With r²SCAN, from the optical spectrum, we obtain for ZrTa3S8 (No. 51) a ħω_p (Drude) of 1.28 eV.
With Boltzmann equation in r²SCAN, we obtain for Al2Ge2O7 (C2/c) (temperature: 300) an orientation-averaged phonon thermal conductivity at 300 K from r²SCAN Boltzmann transport calculations of 11.88 W m-1 K-1, a r2SCAN phonon thermal conductivity κph in the direction of poorest heat conduction at 300 K of 11.6 W m-1 K-1, a lattice thermal conductivity anisotropy ratio κ_max/κ_min at 300 K (BTE, r2SCAN) of 1.04, an average phonon linewidth-to-frequency ratio at 300 K from the Boltzmann transport equation with r2SCAN of 1.28 % and a wave-like tunneling fraction of the lattice thermal conductivity at 300 K from the Boltzmann transport equation with r2SCAN of 4.89 %.
With HSE06, we obtain for Nd2AlTiO5N (P21/m) (remark: 4f levels left out) a calculated bandgap energy of 3.09 eV.
With revTPSS, we obtain for ReB2-type MnB2 (P63/mmc) a net magnetic moment μ of 0.00 Bohr magnetons per atom. Measurements on MnB2 (AlB2 type, P6/mmm) find a saturation moment per atom of 0.0833 μB (bulk magnetic measurements).
With r²SCAN+rVV10, we obtain for Zn2InPS2 (No. 44) a formation enthalpy of -0.71 eV atom⁻¹.
Calculations on VReB2 (No. 38) with phonons alone in r²SCAN, at 300 K yield a r2SCAN electron mean free path at 300 K of 5.2 nm.
Calculations on MoN (No. 187) with r2SCAN yield a bulk modulus K of 369 GPa. Measurements on MoN (P63mc) find a bulk modulus of 360 GPa (polycrystal, ultrasonic velocities).
With HSE06, we obtain for Ba8Hf3Zr5O24 (Pm-3m) a calculated bandgap energy of 4.84 eV.